[HSEsol] In5GaPAs5 (P3m1, No. 156): computed band gap E_g = 0.2 eV
[r2SCAN] La2ScGaO6 (Fm-3m, No. 225): computed band gap E_g = 3.6 eV
[r2SCAN] ordered TiCl1.5Br1.5 (Pm, No. 6): computed band gap E_g = 0.2 eV
[revPBE] Ba2ZrPbO6 (P4/mmm, No. 123): computed band gap E_g = 0.4 eV
[PBEsol] ordered Hf0.5Zr1.5CN (Cm, No. 8): computed band gap E_g = 0.0 eV
[PBEsol+D3(BJ)] RbCaInP2 (P-4m2, No. 115): computed band gap E_g = 0.9 eV
[PBE0@PBE] LaBiAl2O6 (I-42m): computed band gap E_g = 4.6 eV
[LDA] NaTl-type LiZn (Fd-3m, No. 227): computed band gap E_g = 0.0 eV
[PBEsol] TiSnSSe3, sheet: computed band gap E_g = 0.0 eV
[GW (G₀W₀@PBE)] barium difluoride (Fm-3m, No. 225), at the lattice parameters of SrF2: computed band gap E_g = 10.1 eV [lab value: unstrained BaF2 (cubic fluorite, Fm-3m): band gap 11.0 eV]
[PBE] HfSn2O6 (P-3m1): computed band gap E_g = 1.5 eV
[HSE06@PBE] lanarkite-type lead oxymolybdate, ε_[010] = -2%, uniaxial: computed band gap E_g = 3.9 eV [lab value: unstrained Pb2MoO5 (C2/m): band gap 4.25 eV (single crystal, optical absorption edge)]
[HSE06] zirconium(IV) selenide (P-3m1, No. 164) (remark: doubtful: the step to a band edge, which was taken from another method's bands, may not hold here): computed band gap E_g = 0.6 eV [lab value: band gap 1.1 eV (1T)]
[PBE0] ordered In0.5Al0.5As0.5Sb0.5 (R3m, No. 160): computed band gap E_g = 1.0 eV
[GW (G₀W₀@LDA)] rock-salt BaS (Fm-3m): computed band gap E_g = 3.6 eV [lab value: band gap 3.8 eV (rock salt)]
[WC] NbTiSi4 (C2/m, No. 12), (001) in-plane biaxial strain of +1.5%: computed band gap E_g = 0.0 eV